CdHgS2 in P3m1, under 4 GPa by PBEsol => V/N 23.7 Å³ per atom
B1 SrTe by PBEsol => V/N 36.0 Å³ per atom
KLiBr2 in P4/mmm by PBEsol => V/N 28.8 Å³ per atom
MoTiN2 in R3m by r2SCAN => V/N 12.0 Å³ per atom
SrRh2 in Fd-3m by r2SCAN => V/N 18.9 Å³ per atom
scheelite ZrGeO4 by rigid-ion Morse (force field) => V/N 10.5 Å³ per atom [measured: volume 10.41 Å³/atom (diffraction)]
NbV2B6 in R-3m by PBEsol => V/N 8.2 Å³ per atom
body-centered cubic K, biaxially strained by -1.6% in the (110) plane by PBE+D3(BJ) => V/N 67.5 Å³ per atom [measured: unstrained K (Im-3m): volume 75.62 Å³/atom (diffraction)]
lonsdaleite Ge, under 3 GPa by PET-OMAD-S (machine-learned potential) => V/N 21.9 Å³ per atom [measured: Ge (Fd-3m) at ambient pressure: volume 22.64 Å³/atom (298 K, diffraction)]
galena (PbS), biaxially strained by +3% in the (001) plane by PET-OMAD-S (machine-learned potential) => V/N 27.2 Å³ per atom [measured: unstrained PbS (Fm-3m): volume 25.91 Å³/atom (150 K, diffraction)]
LiGaO2 in I41/amd by PBEsol => V/N 8.7 Å³ per atom [measured: LiGaO2 (Pna21): volume 10.75 Å³/atom (diffraction)]
ZrSiC2 in R3m, under 5 GPa by LDA => V/N 12.5 Å³ per atom
AlB2-type NbB2 in P6/mmm by PBEsol => V/N 9.1 Å³ per atom
delafossite AgInO2, under 10 GPa by PET-OMAD-S (machine-learned potential) => V/N 13.6 Å³ per atom [measured: AgInO2 (R-3m) at ambient pressure: volume 14.63 Å³/atom (diffraction)]
zinc-blende GaP in F-43m, at 1 GPa by GFN1-xTB (tight binding) => V/N 22.2 Å³ per atom [measured: GaP (F-43m) at ambient pressure: volume 20.24 Å³/atom (diffraction)]
half-Heusler TiNiGe in F-43m, under 6 GPa by PET-OMat-S (machine-learned potential) => V/N 14.5 Å³ per atom
InB3N4 in P-43m by PBE => V/N 8.2 Å³ per atom
wurtzite BP in P63mc by r2SCAN => V/N 11.6 Å³ per atom [measured: BP (F-43m): volume 11.77 Å³/atom (diffraction)]
cubic LaH2, biaxially strained by -0.5% in the (001) plane by PBE => V/N 15.1 Å³ per atom [measured: unstrained LaH2 (Fm-3m): volume 15.17 Å³/atom (diffraction)]
δ′-NbN in P63/mmc by PBEsol => V/N 10.4 Å³ per atom [measured: volume 10.55 Å³/atom (diffraction)]
L10 AuCu in P4/mmm, biaxially strained by +1% in the (001) plane by PET-OMat-S (machine-learned potential) => V/N 14.9 Å³ per atom [measured: unstrained AuCu (P4/mmm): volume 14.39 Å³/atom (diffraction)]
rock-salt MgSe in Fm-3m, at 3 GPa by MACE-MPA-0+D3(BJ) (machine-learned potential) => V/N 19.1 Å³ per atom
B20 CoSi, under 3 GPa by PBEsol => V/N 10.4 Å³ per atom
SiGeO4 in Cmmm by PET-OMat-S (machine-learned potential) => V/N 8.9 Å³ per atom
half-Heusler LiZnAs in F-43m by PBEsol => V/N 17.0 Å³ per atom
TiP2 in P6/mmm by PBEsol => V/N 14.1 Å³ per atom
SrGa2 in P6/mmm by PBEsol => V/N 25.0 Å³ per atom
Nb3Ag in Pm-3m by PBE+SOC => V/N 18.1 Å³ per atom
rock-salt NaF in Fm-3m by PBEsol => V/N 12.5 Å³ per atom [measured: volume 12.44 Å³/atom (303 K, diffraction)]
hexagonal CdTe by SCAN => V/N 34.5 Å³ per atom [measured: CdTe (F-43m): volume 34.01 Å³/atom (diffraction)]
Ga2PAs in P-4m2 by PET-OMAD-S (machine-learned potential) => V/N 21.4 Å³ per atom
BaMg2Sb2 in P-3m1, biaxially strained by -1.6% in the (0001) plane by PET-OMAD-S+D3(BJ) (machine-learned potential) => V/N 29.5 Å³ per atom [measured: unstrained BaMg2Sb2 (P-3m1): volume 31.92 Å³/atom (diffraction)]